Simulation summary

- RuRh7Ga8 (Pm-3m): r2SCAN formation energy -0.7 eV/atom
- Sc2CuGa3 (I-42d): r2SCAN formation energy -0.5 eV/atom
- AgCl (F-43m): r2SCAN+rVV10 formation energy -0.6 eV/atom [experiment: AgCl (cubic, Fm-3m): formation enthalpy -127 kJ/mol (298 K)]
- RbGd2GaS5 (I4/mcm): r2SCAN+rVV10 formation energy -1.8 eV/atom
- NaTiO2 (I41/amd): r2SCAN formation energy -2.6 eV/atom
- KMn4Sb2As (P4/mmm): r2SCAN formation energy -0.4 eV/atom
- KCoI4 (P4/nbm): r2SCAN+rVV10 formation energy -0.6 eV/atom
- LuAuSe2 (Pnnm): r2SCAN+rVV10 formation energy -1.2 eV/atom
- ferrous oxide (FeO) (P4/nmm): r2SCAN formation energy -1.2 eV/atom [experiment: FeO (Fm-3m): formation enthalpy -64.3 kcal/mol (291 K)]
- Cs3Cr2Br3Cl6 (R3m): PBE formation energy -1.5 eV/atom
- cubic perovskite rubidium manganese trichloride: HSE06 formation energy -1.8 eV/atom [experiment: RbMnCl3 (hexagonal, hexagonal BaTiO3 type, P63/mmc): formation enthalpy -224.7 kcal/mol (298 K, solution calorimetry)]
- Fe2Hf3Ta2O13 (Cm): PBE formation energy -2.7 eV/atom
- GdPb3 (Pm-3m): r2SCAN formation energy -0.4 eV/atom [experiment: formation enthalpy -42.88 kcal/mol (AuCu3 type, 298 K, DTA)]
- BaSrBiS4 (P-1): r2SCAN+rVV10 formation energy -1.6 eV/atom
- inverse Heusler Mn2CoGe (F-43m): PBE formation energy -0.1 eV/atom
- NaLu2AuO4 (P-3m1): r2SCAN+rVV10 formation energy -2.8 eV/atom
- Na2Cu5S5 (R3m): r2SCAN formation energy -0.6 eV/atom
- HfAs2Te3 (Cmc21): r2SCAN+rVV10 formation energy -0.4 eV/atom
- RbCuO (I4/mmm): PBE formation energy -0.9 eV/atom
- LuCu2BS4 (I-42m): HSEsol formation energy -1.0 eV/atom
- TlAsS2 (P1), spin polarization neglected: r2SCAN+rVV10 formation energy -0.3 eV/atom
- phosphorus oxynitride (PON) (Cc): r2SCAN formation energy -1.3 eV/atom [experiment: PON (alloy, I-42d): formation enthalpy -371.7 kJ/mol (298 K, high-temperature solution calorimetry in sodium molybdate melt)]
- K3TaS4 (Pnma): r2SCANh formation energy -1.5 eV/atom
- HfGeS (P4/nmm): PBE formation energy -1.0 eV/atom
- Lu2N2(CN2)3 (P6/mmm): r2SCAN+D3 formation energy -0.8 eV/atom
- WFeP2 (P63/mmc), spin polarization neglected: r2SCAN formation energy -0.4 eV/atom
- ordered K0.5Li0.5N3 (C2/m): r2SCAN formation energy -0.1 eV/atom
- BaCaSiO4 (P3): r2SCAN formation energy -3.3 eV/atom
- K4LaPtSi3 (Pmmn): r2SCAN formation energy -0.4 eV/atom
- Ti2NbSn (P42/mmc): PBE formation energy -0.2 eV/atom
- Th2GeSi (Cm): r2SCAN formation energy -0.7 eV/atom
- K3Mn2As2F13 (C2/m): r2SCAN+U formation energy -2.7 eV/atom